formula  symmetry  system  method  remark  result  measured
AlSiGeNbO8  I-4m2  -  DFT-LDA  -  theoretical density 4.872 g cm⁻³; average nearest-neighbor distance 1.721 Å; a 6.281 Å; unit-cell parameter c 6.023 Å; mean Al-site bond distance (CN = 8) 2.084 Å  -
ordered Ge₀.₅Si₀.₅O₂  C222₁  (010)-plane biaxial strain: -1%  MACE-MPA-0 (machine-learned potential)  -  volume 15.4 Å3/atom  -
Co₈WTaTi₂  R3m  (0001)-plane biaxial strain: +2%  DFT (PBE)  -  volume 12.6 Å3/atom  -
CoFe₃B₄  Pm  -  DFT-LDA  doubtful: it includes the strain energy of another functional's geometry  formation energy per atom -0.44 eV/atom  -
ordered Ta₀.₃₇₅Nb₀.₆₂₅N  Pm  under 4 GPa pressure  DFT (PBEsol)  -  theoretical electronic band gap 0.00 eV  -
Zr₅HfN₆  P6̄m2  (101̄0)-plane biaxial strain: +2.4%  DFT (PBEsol)  -  volume 12.1 Å3/atom  -
Ni₅Sc  P6/mmm  -  DFT (PBEsol)  -  electronic DOS in a window of about ±0.2 eV centered on the Fermi energy 1.038 states/eV per atom; near-E_F spin polarization -15.68 %; maximum spin magnetic moment on a single atom 0.296 μB  -
NiScCa₃O₆  R3̄c  -  PBE+U  -  magnetic moment 0.09 μB/atom  -
Pb4SnSe5  I4/mmm  +1% biaxial strain in the (001) plane  DFT (PBE)  -  relative change in the (001) interplanar spacing -0.205 %  -
aluminum antimonide  Cm  P1 before optimization  HSE06 hybrid DFT  -  theoretical electronic band gap 0.00 eV  AlSb (F-43m): band gap 1.6 eV (300 K)
normal spinel magnesium gallate  -  +2% biaxial (001) strain at constant perpendicular cell length  HSE06@PBE  -  theoretical lowest direct band-gap energy E_dir 4.332 eV  -
CsKCl2  Cmcm  -  PBE0@PBE  -  theoretical lowest direct band-gap energy E_dir 6.726 eV  -
potassium niobate  Amm2  -  AM05  -  theoretical electronic band gap 1.80 eV  -
ZnBe₃O₃Se  Pm  under uniaxial strain of -1.5% in the [100] direction  DFT (PBEsol)  doubtful  direction-averaged hole mass m_h (harmonic mean) 0.429 m_e  -
NbZrHf₂O₈  Pmm2  -  DFT (PBE)  -  volume 11.2 Å3/atom  -
Co2PtPd  P4mm  -  SevenNet-l3i5 (machine-learned potential)  without LO-TO splitting  highest Γ-point phonon frequency 268 cm⁻¹  -
AgNaCl₂  R3̄m  -  PBE+D3(BJ)+SOC  doubtful  direction-averaged hole mass m_h (harmonic mean) 1.769 m_e  -
L12 Pt3Zn  Pm-3m  -  PW91  -  ν (Hill average) 0.361; longitudinal sound velocity v_l (polycrystalline) 4.079 km/s; isotropic aggregate V_S 1.903 km/s; Debye characteristic temperature from elastic data 257.5 K  -
Pt₃PdSiGe₃  Pm  (010)-plane biaxial strain: -0.8%  SevenNet-l3i5 (machine-learned potential)  -  strain energy E_s 0.697 meV atom⁻¹; mean in-plane stress σ_∥ (positive = tensile) -0.829 GPa  -
Be₄TeO₇  F4̄3m  -  DFT (PBE)  -  volume 9.4 Å3/atom  volume 9.06 Å³/atom (diffraction)
nickel phosphorus trisulfide  C2/m  -  DFT (PBE)  doubtful: it includes the strain energy of another functional's geometry  formation energy per atom -0.24 eV/atom  -
GdYbAl2O6  P-3m1  at 10 GPa  HSE06 hybrid DFT  4f moments left out  maximum spin magnetic moment on a single atom 6.830 μB  -
SnTiO₄  Pmn2₁  -  DFT (PBEsol)  -  formation energy per atom -2.44 eV/atom  -
wurtzite zinc oxide  P6₃mc  -  HSE06@PBE  -  theoretical electronic band gap 2.45 eV  band gap 3.4 eV (0 K)
Pb₂Se₂VO₈Cl  P2₁  under 2 GPa pressure  DFT (PBEsol)  doubtful  direction-averaged hole mass m_h (harmonic mean) 6.544 m_e  -
silver chromite  R3̄m  in the NaCrO₂ lattice  DFT (PBEsol)  without LO-TO splitting  highest Γ-point phonon frequency 564 cm⁻¹  -
Sb2S3  R-3m  +1.5% biaxial strain in the (0001) plane, other dimensions held  DFT-LDA  -  lowest q = 0 optical phonon frequency ν_opt (minus sign if imaginary) 59.53 cm⁻¹  -
NbTaO₅  Pm  under uniaxial strain of -2.25% in the [100] direction  GLLB-SC  -  theoretical lowest direct band-gap energy E_dir 4.408 eV  -
Ti₂Ni₃PtSi₂  Pm  -  SevenNet-l3i5 (machine-learned potential)  -  volume 13.0 Å3/atom  -
Cd₃S₂Se  P3m1  (0001)-plane biaxial strain: -3%  Stillinger-Weber (force field)  -  lowest q = 0 optical phonon frequency ν_opt (minus sign if imaginary) 70.55 cm⁻¹  -
RuTiBa₂O₆  Fm3̄m  -  DFT (PBE)  -  electronic DOS in a window of about ±0.2 eV centered on the Fermi energy 0.246 states/eV per atom; maximum spin magnetic moment on a single atom 1.348 μB  -
Sc2GaAlN4  P4/mmm  -  PET-OMAD-S (machine-learned potential)  -  C44 165.3 GPa; ν (Hill average) 0.208; longitudinal sound velocity v_l (polycrystalline) 9.319 km/s; isotropic aggregate V_S 5.658 km/s; Debye characteristic temperature from elastic data 859.0 K  -